vdW-DF-C09 predicts that the (001) surface plane of Si (silicon) [C2/m, monoclinic] (4.7 Å slab, dangling bonds saturated with H) has an ionization potential of 5.29 eV.
PBEsol predicts that the (010) surface of TiTa [Cmmm] (11.5 Å film) has a calculated energy band gap of 0.00 eV.
LDA predicts that a nanosheet of Sn₂SSe₃ [Pc, monoclinic] (N = 2 layers) (remark: doubtful) has an electron affinity (EA) of 5.49 eV.
GFN1-xTB (tight binding) gives a neutral Mo-on-Nb antisite in MoNbS₂Se₂ [P6̄m2, hexagonal] (supercell of 24 atoms) (remark: doubtful: it relaxed to a cell whose proportions differ from the given one's by over 8%) a mean density of states in a window of roughly ±0.4 eV centred on E_F of 0.617 states/eV per atom.
WC predicts that a neutral vacant Cd site in CdBeSi₂P₄ [I4̄, tetragonal] (pure-element reservoirs, 32-atom supercell) (remark: doubtful: it includes the strain energy of another functional's geometry) has a defect formation energy of 2.88 eV.
PET-MAD-S 1.6 (machine-learned potential) gives Ga substituting for Si (site 1 of 2) in PtPdSi2 [Pmn21] (1 in 16) a substitutional energy of -0.41 eV.
PET-OMAD-S (machine-learned potential) predicts that reidite (zirconium orthosilicate) has a V/N of 9.8 Å³/atom. In the lab, ZrSiO4 (I41/a) shows a volume of 10.09 Å³/atom (diffraction).
PBE gives c-hafnia a V/N of 10.9 Å³/atom. Measurements on HfO2 (Fm-3m) find a volume of 11.15 Å³/atom (diffraction).